First-principles data

Calculations on Ge1 Pt2 Si1 [#99] with PBEsol yield a lowest optical phonon at the zone centre (negative if imaginary) of 83.25 cm⁻¹.

With PBE+D3(BJ), we obtain for As1 Ga1 In1 Sb1 [#160] (+2% uniaxial strain along [0001], other dimensions held) a density of states within about 0.2 eV of the Fermi level of 0.120 states/eV per atom.

Calculations on In2 S1 Te1 [#46] (+1.2% biaxial strain in the (001) plane) with PBEsol yield a volume of 28.2 Å³/atom.

Calculations on Al2 As3 Ga1 [#156] (+2.4% biaxial strain in the (0001) plane) with PBEsol yield a strain normal to the (0001) plane of -1.220 %.

Calculations on Ge4 S1 Se3 [#6] with PBE0 yield a computed smallest direct gap of 2.263 eV.

With PBEsol, we obtain for ZrSiO4 [P21/m] (remark: doubtful) a hole mass (harmonic mean over directions) of 2.629 m_e.

Calculations on Ga4 S1 Se2 Te1 [#156] with PBE0@PBE yield a computed smallest direct gap of 1.974 eV.

Calculations on cubic lanthanum oxide fluoride [#216] with HSE06@PBE yield a computed smallest direct gap of 7.231 eV.

With rSCAN, we obtain for Ge2 Pb1 [#187] (remark: doubtful: it includes the strain energy of another functional's geometry) a formation energy of 0.24 eV/atom.

With PBEsol, we obtain for Cu3 S2 [#99] a formation energy of -0.15 eV/atom.

Calculations on scandium orthoniobate [#115] (at 15 GPa) with PBE yield a computed smallest direct gap of 2.291 eV. Experiment gives ScNbO4 (monoclinic wolframite-type, P2/c) at ambient pressure a band gap of 4.8 eV (powder, UV-vis diffuse reflectance).

Calculations on CoAl [Cm] with PBEsol yield a volume of 11.7 Å³/atom.

Calculations on C4 Si1 W3 [#215] with r2SCAN yield a density of states within about 0.2 eV of the Fermi level of 0.468 states/eV per atom.

Calculations on magnesium chromate(VI) [#141] with PBEsol yield a lattice constant a of 6.640 Å, a lattice constant c of 6.089 Å, a density of 3.471 g/cm³ and a mean distance to the nearest neighbour of 1.718 Å.

With Stillinger-Weber (force field), we obtain for Cd1 Hg1 Se1 Te1 [#160] a volume of 30.7 Å³/atom.

With PBEsol, we obtain for Al1 As2 Ga3 N2 [#115] a shear modulus (Hill average) of 59.87 GPa, a Young's modulus (Hill average) of 152.6 GPa, an elastic constant C11 of 215.0 GPa, an elastic constant C12 of 58.82 GPa, an elastic constant C13 of 83.64 GPa and an elastic constant C33 of 142.0 GPa.

With HSE06@PBE, we obtain for S1 Se3 W2 [#156] (+1.5% biaxial strain in the (0001) plane, other dimensions held) a computed band gap of 1.24 eV.

With PBE+D3, we obtain for I1 P1 Sn1 [#8] an electron effective mass of 0.23 m_e.

With PBEsol, we obtain for Ge1 O8 Si1 Zr2 [#82] a lattice constant a of 4.805 Å, a lattice constant c of 10.50 Å, a density of 5.630 g/cm³ and a mean distance to the nearest neighbour of 1.790 Å.

Calculations on Ni20 P6 Pr1 Sm2 [#225] with PBE yield a volume of 12.7 Å³/atom.

Calculations on tungstia [#40] (on the lattice of CrO3) with PBE+D3(BJ) yield a lowest optical phonon at the zone centre (negative if imaginary) of 14.75 cm⁻¹ and a mean electronic relative permittivity of 3.822. Measurements on unstrained WO3 (P21/c) find an electronic permittivity of 5 (300 K).

With PBE, we obtain for Sn2GeSiO8 [Cmm2] (-1% biaxial strain in the (001) plane) a longest distance from O to its first shell of neighbours of 2.076 Å and a strain normal to the (001) plane of 0.621 %.

Calculations on Ge3 Sn1 [#156] with MACE-MPA-0 (machine-learned potential) (remark: without LO-TO splitting) yield a highest zone-center phonon of 246 cm-1.

With rev-vdW-DF2, we obtain for Al1 B1 N3 Sc1 [#63] (on the lattice of GaAlBN3) a mean distance to the nearest neighbour of 1.636 Å and a mean distance from the Sc site to its 3 nearest neighbours of 1.937 Å.

Calculations on TiNbGe2 [Cmmm] (-1.5% biaxial strain in the (001) plane) with r2SCAN yield a longest distance from Ge to its first shell of neighbours of 3.060 Å and a strain normal to the (001) plane of 1.430 %.

With PBE, we obtain for indium monobismuthide [#71] (+0.5% uniaxial strain along [100]) a computed band gap of 0.00 eV.

With LDA, we obtain for Lu2Zn17 [R-3m] a density of states within about 0.4 eV of the Fermi level of 0.229 states/eV per atom.

Calculations on As1 B1 P1 Tl1 [#160] with PBEsol yield a density of states at the Fermi level of 0.162 states/eV per atom and a mean Fermi velocity of 5.917 10⁵ m/s.

With PBE, we obtain for La1 Si6 [#63] a volume of 18.8 Å³/atom.

Calculations on Nb1 P2 Ta1 [#44] with PET-OMAD-S (machine-learned potential) yield a volume of 15.5 Å³/atom.

With GFN1-xTB (tight binding), we obtain for WMoSe4 [Pmmn] (+0.5% biaxial strain in the (010) plane) a computed smallest direct gap of 1.397 eV. Experimentally, unstrained WMoSe4 (alloy, P63/mmc) has a smallest direct gap of 1.56 eV (optical absorption at room temperature).

Calculations on strontium hafnium oxide [#127] (+0.75% uniaxial strain along [110]) with r2SCAN yield an energy relative to the unstrained cell of 0.622 meV/atom and a uniaxial stress, positive in tension of 2.130 GPa.